{"compound": "Nb2IrB2", "space_group": "Cmmm", "system": "no spin", "method": "PBE", "theoretical energy gap [eV]": 0.0}
{"compound": "RbMnO2", "space_group": "I-42d", "method": "HSE06", "theoretical energy gap [eV]": 0.9}
{"compound": "K3ZnPH2", "space_group": "Imm2", "method": "r2SCANh", "theoretical energy gap [eV]": 1.2}
{"compound": "Al1 Ge1 H1 Sr1", "space_group": "P3m1", "method": "r2SCANh", "theoretical energy gap [eV]": 1.4}
{"compound": "HfAg2Cd", "space_group": "Fm-3m", "method": "r2SCAN", "theoretical energy gap [eV]": 0.0}
{"compound": "Pb2ZnF6", "space_group": "Cmce", "method": "r2SCAN", "theoretical energy gap [eV]": 4.6}
{"compound": "alpha-PdBi2", "space_group": "C2/m", "method": "PBE", "theoretical energy gap [eV]": 0.0, "measured": "band gap 0 eV (a metal, no gap)"}
{"compound": "NaBa2Nb3O10", "space_group": "Amm2", "method": "HSE06", "theoretical energy gap [eV]": 2.2}
{"compound": "Pd1 Si1 V6", "space_group": "Pm-3", "method": "r2SCAN", "theoretical energy gap [eV]": 0.0}
{"compound": "F3 Li1 Pb1", "space_group": "P6_3mc", "method": "HSE06", "theoretical energy gap [eV]": 6.3}
{"compound": "CsCaRh4As4", "space_group": "P4/mmm", "method": "r2SCAN", "theoretical energy gap [eV]": 0.0}
{"compound": "Na2 Pb1 Pt1", "space_group": "P6_3/mmc", "method": "PBEsol", "theoretical energy gap [eV]": 0.0}
{"compound": "I4 Mn1 Sn1", "space_group": "C2/m", "method": "r2SCAN+rVV10", "theoretical energy gap [eV]": 2.0}
{"compound": "Br6 Mn1 Na1 Ru1", "space_group": "P312", "method": "r2SCAN+U+rVV10", "theoretical energy gap [eV]": 0.3}
{"compound": "α-gallium phosphate", "space_group": "P3_121", "method": "evGW0", "theoretical energy gap [eV]": 8.7, "measured": "band gap 7.1 eV"}
{"compound": "Ni2BeSi2", "space_group": "P-3m1", "method": "PBEsol", "theoretical energy gap [eV]": 0.0}
{"compound": "Ba5 Gd2 Se4 Te4", "space_group": "Cmmm", "method": "r2SCAN+rVV10", "theoretical energy gap [eV]": 1.5}
{"compound": "Au2 Li1 Na1 S4", "space_group": "C2/m", "method": "HSE06", "theoretical energy gap [eV]": 1.0}
{"compound": "Ba4BeHgAs4", "space_group": "C2/m", "method": "HSE06", "theoretical energy gap [eV]": 0.9}
{"compound": "Ba10 Br4 I1 N5", "space_group": "R-3m", "method": "r2SCAN+rVV10", "theoretical energy gap [eV]": 1.2}
{"compound": "C1 S2 Th2", "space_group": "P-3m1", "method": "HSE06", "theoretical energy gap [eV]": 1.3}
{"compound": "Cl2 H1 Lu1", "space_group": "P6_3/mmc", "method": "rev-vdW-DF2", "theoretical energy gap [eV]": 4.0}
{"compound": "S3 Se1 Zn4", "space_group": "P-43m", "method": "HSE06", "theoretical energy gap [eV]": 3.1}
{"compound": "Au1 Rb1 Te1", "space_group": "Pmma", "method": "PBE", "theoretical energy gap [eV]": 1.1}